r2SCAN+rVV10 predicts that Hf4GeC2S (P-6m2) has an atomic volume of 15 Å³/atom. rev-vdW-DF2 predicts that CaRh<sub>3</sub>SnGe (P-6m2, #187) has an atomic volume of 19 Å³/atom. r2SCAN gives SrPd2Al (Pmmn) an electronic DOS in a window of about ±0.2 eV centered on the Fermi energy of 0.342 states/eV per atom. rigid-ion Morse (force field) predicts that antiferrodistortive SrTiO<sub>3</sub> (remark: doubtful) has an atomic volume of 12 Å³/atom. Measurements on it find a volume of 11.84 Å³/atom (diffraction). SevenNet-0 (machine-learned potential) gives MnP-type IrSi (Pnma, #62) a ΔE<sub>f</sub> of -0.7 eV per atom. Measurements on it find a formation enthalpy of -127.6 kJ/mol (powder, high-temperature mixing calorimetry). PET-OMat-S (machine-learned potential) gives Mo<sub>2</sub>IrSi<sub>3</sub> (P4/mmm, #123) ((110) plane strained biaxially by +3%, remaining dimensions unchanged) a lowest Γ-point phonon frequency excluding acoustic modes (imaginary reported as negative) of -52.41 cm-1. HSE12 predicts that CrB-type YSi (Cmcm, #63) has an electronic DOS in a window of about ±0.2 eV centered on the Fermi energy of 0.389 states/eV per atom and an avg. Fermi velocity v<sub>F</sub> of 5.672 10⁵ m/s. DD-r2SCANH gives CsNaOsO<sub>4</sub> (I-4, #82) a calculated energy band gap of 5.0 eV.